Simulation summary

Compound & Symmetry & System & Functional & Mean atomic volume [A^3/atom] & experiment \\
\hline
ordered GeS0.2Se0.6Te0.2 & R3m & R3m-ordered, unlike-pair fraction 7% & DFT-r2SCAN & 23.9 & - \\
Cd2SnO4 & Pbam & - & DFT-r2SCAN & 12.8 & volume = 12.51 Å³/atom (diffraction) \\
SnBrI & Pnma & - & DFT (LDA) & 31.5 & - \\
NaAgTa2N4 & P1 & pressurized to 8 GPa & DFT-PBEsol & 13.9 & - \\
V7Ag & Im-3m & - & DFT-PBEsol & 13.4 & - \\
BeMg2SeTe2 & Imm2 & under biaxial strain of -2.4% in the (010) plane & DFT-PBEsol & 26.1 & - \\
NaZnSeH & R-3m & - & DFT-HSE06 & 18.7 & - \\
C6H6IP & P21/m & - & HSE06+D3 & 14.0 & - \\
ordered Sr0.5Ca0.5MgCu2 & P4/mmm & +1% strain applied along the [100] axis & DFT-PBEsol & 19.3 & - \\
Hf2NbNi4Ge4 & Immm & - & MACE-MPA-0 (machine-learned potential) & 14.7 & - \\
Nb3Si2 & P4/mbm & - & DFT-r2SCAN & 15.8 & - \\
wurtzite-stannite Ag2HgSnSe4 & - & +2% strain applied along the [010] axis & DFT-r2SCAN & 28.4 & unstrained Ag2HgSnSe4 (Pmn21): volume = 27.13 Å³/atom (diffraction) \\
Y2Pt6Al & C2/m & under biaxial strain of -1.5% in the (001) plane & PET-OMat-S (machine-learned potential) & 18.0 & - \\
Ba2Ca2Sb2Se & I4/mmm & - & DFT-PBEsol & 35.8 & - \\
rock-salt yttrium monoselenide & - & +1.6% strain applied along the [001] axis & M06-SX & 24.1 & unstrained YSe (Fm-3m): volume = 23.76 Å³/atom (diffraction) \\
C16H11BrO & P1 & - & HSE06+D3 & 10.6 & - \\
PbTi2SnO6 & Fm-3m & pressurized to 4 GPa & DFT-HSE06 & 11.8 & - \\
C18H12AgS12 & P-1 & - & DFT (LDA) & 11.6 & - \\
titanium aluminum carbide 312 MAX phase & - & under biaxial strain of -3% in the (11-20) plane & TM & 12.0 & - \\
ZrTe5 & Cmcm & - & rev-vdW-DF2 & 33.5 & - \\
tantalum arsenide (TaAs) & I41md & -1% strain applied along the [100] axis & HISS & 16.9 & - \\
ZnIn2GeO6 & R3 & - & sX-LDA & 10.6 & - \\
WSn2S3Te2Se & Cm & - & rev-vdW-DF2 & 25.5 & - \\
In3Ga4P4As3 & R3m & under biaxial strain of -1.5% in the (0001) plane & DFT-HSE06 & 23.3 & - \\